Simulation summary

With r2SCAN+U+rVV10, we obtain for MnInO(AsO4) (space group C2/c) a crystallographic density Dx of 5.19 g/cm^3 and an energy relative to competing phases of 24 meV/atom.
Calculations on W7Ge3 (space group P4/mmm) with r²SCAN yield a volume of 15.5 Å³/atom.
With r2SCAN+U, we obtain for Mn5Fe2O8 (space group P1) a net magnetic moment μ of 0.00 μB/atom.
With r²SCAN, we obtain for TaOsSi (space group Pnma) a shear modulus of 125 GPa and a Young's modulus (Y) of 326 GPa.
Calculations on Lu3SnB (space group Pm-3m) with r²SCAN yield a compression modulus of 77 GPa.
With r²SCAN, we obtain for FeIn2Si (space group P4/nmm) a largest atom-resolved magnetic moment of 1.92 μB, a volume magnetization μ0M of 0.00 T, a modulus of the electron spin polarization P(EF) of 0.00 % and a FM stabilisation energy against the most favourable competing order of -98 meV per magnetic atom.
With r²SCAN, we obtain for K3Na(SeS)(CO3) (space group P1) a net magnetic moment μ of 0.00 μB/atom.
With r²SCAN, we obtain for LiCo6P4 (space group P-6m2) a formation energy of -0.56 eV per atom.
With r²SCAN, we obtain for Sr3LaScAs4 (space group Pnma) a calculated energy band gap of 0.91 eV.
Calculations on NiAl5O6(OH)6 (space group Pmc2_1) with r2SCAN+U yield a volume of 7.4 Å³/atom.
With r2SCAN+U, we obtain for SrCo3(P2O7)2 (space group P2_1/c) a spin-spiral stabilization energy relative to the most stable collinear configuration of 0.0 meV per magnetic atom, a deviation from collinearity of the nearest mutually rotated spins in the spin spiral of 0.00 ° and a magnitude of the spin-spiral wave vector q of 0 ° per nm.
With r²SCAN, we obtain for BN (boron nitride) (space group Pmc2_1) a volume of 7.6 Å³/atom. Experiment gives BN (F-43m) a volume of 5.91 Å³/atom (diffraction).
With r2SCAN+U+rVV10, we obtain for PbTiO2 (space group C2/m) a crystallographic density Dx of 7.27 g/cm^3, an energy relative to competing phases of 50 meV/atom and a D(EF) of 0.18 per eV per atom.
Calculations on CsBI4 (space group Pnma) with r²SCAN yield a volume of 43.9 Å³/atom.
Calculations on CoTa2S6 (space group P3) with a learned potential, on a structure that the potential relaxed and DFT didn't yield a MLIP-relaxed volume (no DFT relaxation) of 18.49 Å³/atom, a formation energy from a machine-learning potential on its own relaxed structure without DFT relaxation of -0.921 eV per atom and a MLIP energy above competing phases (MLIP-relaxed structure, no DFT relaxation) of 45 meV/atom.
With r²SCAN, we obtain for Y2Cr3Sn5 (space group Imma) a formation energy of -0.35 eV per atom.